compound, symmetry, system, lab value, functional, remark, result
orthorhombic Sn2RhLa (001), Cmcm, 6.9-Å-thick slab, -, rev-vdW-DF2, -, work function 4.09 eV
orthorhombic AlGa2P2As, Pmm2, "neutral O interstitial, supercell size: 24 atoms", -, rev-vdW-DF2, -, theoretical widest gap near the Fermi level 1.136 eV; theoretical gap between filled and empty levels 1.136 eV
KAgF3, I4/mcm, -, KAgF3 (Cmmm): volume 16.10 Å³/atom (diffraction), SevenNet-l3i5 (machine-learned potential), -, volume 17.0 Å³ per atom
cubic GaCuY2 (110), Fm-3m, 4.9-Å-thick slab, -, LDA, doubtful, work function 3.65 eV
chalcopyrite copper indium selenide, -, "In-site Y, sublattice concentration 1/8", "undoped CuInSe2 (chalcopyrite, I-42d): band gap 1.04 eV (300 K)", HSE, -, theoretical widest gap near the Fermi level 0.959 eV; theoretical gap between filled and empty levels 0.959 eV
Y3Fe4Ga4, I-43m, "(001) surface, 7.3 Å film", -, GGA-PBEsol, -, net moment 0.43 μB per atom
PtAuAg2, P-6m2, "(11-20) surface, 4.2 Å film", -, GGA-PBEsol, -, work function 4.90 eV
SnAg5Sc6, -, "slab cut parallel to the (001) plane, ~7 Å thick ({110} of the parent cubic lattice), outermost Ag replaced by Mg", -, r²SCAN, -, work function 4.15 eV
tetragonal ULi4O5, I4/m, "O-site Se (next to 5 Li and 1 U), sublattice concentration 1/20", -, HSE, -, theoretical widest gap near the Fermi level 3.029 eV; theoretical gap between filled and empty levels 3.029 eV
orthorhombic Cd4SeTe3, Amm2, -, -, HSE, -, theoretical band gap 1.22 eV
monoclinic aluminium thiophosphate, C2/m, -, -, rVV10, -, theoretical band gap 1.75 eV
Sc2ZrTi3Nb2C8, C2/m, -, -, PET-OMAD-S (machine-learned potential), -, transverse speed of sound in a polycrystal 5.247 km/s; elastic Debye temperature 777.2 K
orthorhombic MoTaS2Se2, Pmc21, "2D sheet, 1 monolayer", -, r2SCAN+rVV10, doubtful, work function 5.88 eV
Mg2PN3, Cmc21, "Ag substituting for Mg, 1 in 16", -, TM, -, net spin moment of the cell 0.999 μB; largest spin moment on one atom 0.240 μB
cubic tellurium (001), Pm-3m, 13.0-Å-thick slab, Te (P3121): work function 4.73 eV (thermal work function), mBEEF, doubtful, work function 5.04 eV
rhombohedral Al2Ag2Co, R3m, -, -, r²SCAN, -, lattice constant a 2.827 Å; lattice constant c 32.83 Å
monoclinic Au3CuBa2P8, C2, -, -, LDA, doubtful: the gap is so narrow that the bands may be crossed or inverted, theoretical band gap 0.07 eV
tetragonal Al2CoTi, P4/mmm, "neutral antisite Co on the Ti sublattice, vs. pure elements, 32 atoms/cell", -, r²SCAN, -, defect formation energy 0.45 eV
Na3InSb2, P21/c, "Ge substituting for Sb (site 3 of 4), 1 in 16", -, LDA, doubtful: it includes the strain energy of another functional's geometry, substitution energy 1.09 eV
orthorhombic Ga3Co2Ca, Cmcm, "Ga-site Cd (9-fold site), sublattice concentration 1/12", -, r²SCAN, -, lattice constant a 9.844 Å; lattice constant b 7.631 Å; lattice constant c 5.232 Å; mean distance from the doped site to its 9 nearest neighbours 2.672 Å; change in volume per atom 2.159 %
Y2GaTe, Cmcm, "(001) surface, 10.3 Å film", -, HISS, -, work function 3.00 eV
orthorhombic PdPtMg3, Cmcm, -, -, GGA-PBEsol, -, volume 16.5 Å³ per atom
Al2Te3, I41md, "neutral Te vacancy (3-fold site), 40-atom cell, Te-rich", -, WC, doubtful: it includes the strain energy of another functional's geometry, defect formation energy 2.58 eV
hexagonal Zn3Au2PdZr3 (10-10), P-62m, 12.9-Å-thick slab, -, HSE, -, theoretical band gap 0.00 eV